Computed values

- BiTeF (P63mc): rev-vdW-DF2 (remark: without LO-TO splitting) top zone-centre optical mode 208 cm-1
- Zr3In (P63/mmc): MS1 atomic volume 22.3 A^3/atom; vs observed: Zr3In (Pm-3m): volume = 22.18 Å³/atom (diffraction)